Computed values

At the GGA-PBEsol level, Mo3AlGa2Sb3 (Fmm2) (remark: without LO-TO splitting) shows a highest-frequency Γ mode without LO–TO splitting of 326 1/cm.

According to GGA-PBEsol, Mg2Sc2Si2O (I4/mmm) has a bulk modulus K of 87 GPa.

According to MACE-MPA-0 (machine-learned potential), Ca3Ge2Mg3O2 (No. 42) has a Debye temperature from elastic constants of 390.0 K.

According to r²SCAN, 2H β-CCuNS has a formation energy of 0.08 eV per atom.

At the optB88-vdW level, vulcanite CuTe (Pmmn) (+4.5% biaxial strain in the (001) plane) (remark: without LO-TO splitting) shows a highest-frequency Γ mode without LO–TO splitting of 181 1/cm.

According to PET-OMat-S (machine-learned potential), Li2MgSSe3Sn (No. 8) has a formation energy of -0.98 eV per atom.

According to CHGNet 0.3.0 (machine-learned potential), GaIn2N5Y2 (No. 166) (-0.75% isotropic strain within the (10-10) plane) (remark: without LO-TO splitting) has a highest-frequency Γ mode without LO–TO splitting of 556 1/cm.

According to PET-MAD-S 1.6 (machine-learned potential), ordered In0.5Al0.5P0.5As0.5 (No. 160) (-1% isotropic strain within the (0001) plane) has an average κ_L at 300 K of 33.92 W/m·K, a κ_L (⊥ c, 300 K) of 35.77 W/m·K, a lattice thermal conductivity parallel to c (300 K) of 30.24 W/m·K and a directionally averaged lattice thermal conductivity at 300 K without isotope scattering of 34.00 W/m·K.

At the GGA-PBEsol level, BaMgO2 (P4/nmm) (at 12 GPa) shows a volume per atom of 13.5 Å3/atom.

At the HSE level, ordered Ga1.5Al0.5PBi (No. 156) (remark: doubtful: it includes the strain energy of another functional's geometry) shows a formation energy of -0.17 eV per atom.

At the GGA-PBEsol level, PtNi2Al (I-4m2) shows an elastic stiffness coefficient c12 of 169.6 GPa, an elastic stiffness coefficient c13 of 191.2 GPa, an elastic stiffness coefficient c33 of 273.9 GPa, an elastic stiffness coefficient c44 of 106.6 GPa, a maximum atom-resolved spin moment of 0.167 Bohr magnetons and a Poisson's ratio ν_H in the Hill approximation of 0.340.

According to DSH, Ge3S5Se (No. 8) (+1% isotropic strain within the (001) plane) has a calculated E_g of 1.28 eV.

At the GGA-PBEsol level, Cu4Rh (No. 87) shows a bulk modulus K of 189 GPa.

At the r²SCAN+D3(BJ) level, ClI5P3Rh3 (No. 157) (remark: doubtful: the gap is so narrow that the bands may be crossed or inverted) shows a calculated minimum direct energy gap of 0.064 eV.

At the HISS level, AlLaSi (No. 187) (in the unit cell of LaAlGe) (remark: without LO-TO splitting) shows a highest-frequency Γ mode without LO–TO splitting of 415 1/cm. As measured, unstrained AlLaSi (body-centered tetragonal, LaPtGe-type, I41md) has a highest zone-centre phonon of 422 cm⁻¹ (single crystal, 300 K, polarized Raman spectroscopy).

At the r²SCAN level, CuHfHgNaSSe3 (No. 1) shows a volume per atom of 26.3 Å3/atom.

At the PBEsol+SOC level, FeMn2Pt (No. 123) (remark: doubtful) shows a calculated E_g of 0.00 eV.

At the GGA-PBEsol level, Sr2GeS4 (P21/m) shows a min. optical phonon freq. at Γ (imag. as negative) of -50.86 1/cm, an ε_∞ (isotropic average) of 5.254 and an isotropically averaged refractive index n(λ → ∞) of 2.292.

At the GGA-PBEsol level, NaLiPd3O4 (Imm2) shows an electron effective mass m* of 1.30 mₑ.

At the r²SCAN level, Al2In (No. 139) shows a ρλ figure of merit for c-axis transport of 6.521 10⁻¹⁶ Ω m².

According to vdW-DF3-opt2, AgCd2GaSe4 (No. 121) has an electron effective mass m* of 0.04 mₑ.

According to Stillinger-Weber (force field), ordered CdS0.75Se0.125Te0.125 (No. 160) (uniaxial strain ∥ [0001]: +2%) (remark: without LO-TO splitting) has a highest-frequency Γ mode without LO–TO splitting of 371 1/cm.

According to GGA-PBEsol, Hf2Au3Rh (P4mm) has a volume per atom of 17.4 Å3/atom.

At the TASK level, Cl2HgMn (No. 12) (+1.6% isotropic strain within the (010) plane) shows a maximum atom-resolved spin moment of 4.605 Bohr magnetons.

According to GGA-PBEsol, AuCl3CsK3 (No. 221) (+1.5% isotropic strain within the (111) plane) has a volume per atom of 35.7 Å3/atom.

At the r²SCAN level, C3Ca3Se (No. 187) shows a calculated minimum direct energy gap of 2.234 eV.

At the PBEsol+SOC level, Ir4LaSr (No. 216) shows a DOS within ~0.2 eV of E_F of 0.956 states/eV per atom.

At the PET-OMat-S+D3(BJ) (machine-learned potential) level, trigonal selenium (No. 152) (+4.5% isotropic strain within the (0001) plane) shows a volume per atom of 27.0 Å3/atom. Measurements on unstrained Se (P3221) find a volume of 27.10 Å³/atom (diffraction).

According to HSE, Mg3STe2 (No. 164) has a calculated minimum direct energy gap of 2.003 eV.

At the HSE level, AgNNi3 (No. 221) (-3% isotropic strain within the (001) plane) shows a DOS within ~0.2 eV of E_F of 0.190 states/eV per atom, a spin polarisation near the Fermi level of -16.47 %, a maximum atom-resolved spin moment of 0.674 Bohr magnetons, a ΔE vs. the undeformed cell of 17.09 meV atom⁻¹ and an average in-plane stress (tensile positive) of -5.587 GPa.

At the r²SCAN level, aluminum niobate (No. 13) (+1% isotropic strain within the (100) plane) shows a volume per atom of 10.1 Å3/atom.

According to r²SCAN, Ca5O6V (No. 12) (uniaxial strain ∥ [010]: -2%) (remark: not the ground state) has a net magnetic moment μ of 0.25 μB/atom.